Calculations on SrLa2S2F4 (I4/mmm, tetragonal) (+1% equibiaxial strain in (001), other strain components zero) with r²SCAN yield a frequency of the lowest Γ-point optical mode (negative values denote imaginary frequencies) of 71.10 cm^-1.
Calculations on Cu3PtNi2 (P3m1, trigonal) with r²SCAN yield a frequency of the lowest Γ-point optical mode (negative values denote imaginary frequencies) of 49.22 cm^-1.
Calculations on CaAgTeI (R-3m, rhombohedral) with HSE06+D3 yield a frequency of the lowest Γ-point optical mode (negative values denote imaginary frequencies) of 21.12 cm^-1.
Calculations on AgAlS2 (P3m1) (+1% biaxial strain in the (10-10) plane, other dimensions held) with HSE06 yield a frequency of the lowest Γ-point optical mode (negative values denote imaginary frequencies) of 22.38 cm^-1.
Calculations on AlGaN2 (R3m) (+1.6% biaxial strain in the (0001) plane, other dimensions held) with PBEsol yield a frequency of the lowest Γ-point optical mode (negative values denote imaginary frequencies) of 114.2 cm^-1, an ε∞ (isotropic average) of 5.346, a long-wavelength refractive index n∞ averaged over polarisation directions of 2.312 and a birefringence n∥ − n⊥ relative to the optic axis of -0.028. As measured, Al0.5Ga0.5N (alloy, P63mc) has an electronic permittivity of 4.4 (film, in the basal plane, infrared ellipsometry).
Calculations on In3As2Sb (P31m) with PET-OMat-S (machine-learned potential) yield a frequency of the lowest Γ-point optical mode (negative values denote imaginary frequencies) of 35.02 cm^-1, an average lattice thermal conductivity at room temperature of 8.345 W m⁻¹ K⁻¹, a κ_lat ⊥ c at room temperature of 8.237 W m⁻¹ K⁻¹, a lattice thermal conductivity in the c direction at room temperature of 8.560 W m⁻¹ K⁻¹ and a mean κ_lat of the monoisotopic crystal at room temperature of 8.359 W m⁻¹ K⁻¹.
Calculations on inverse Heusler Mn2RuSn (F-43m, cubic) with optPBE-vdW yield a frequency of the lowest Γ-point optical mode (negative values denote imaginary frequencies) of 137.6 cm^-1.
With PET-MAD-S 1.6 (machine-learned potential), we obtain for CaYSeS (R3m, rhombohedral) a frequency of the lowest Γ-point optical mode (negative values denote imaginary frequencies) of 146.3 cm^-1.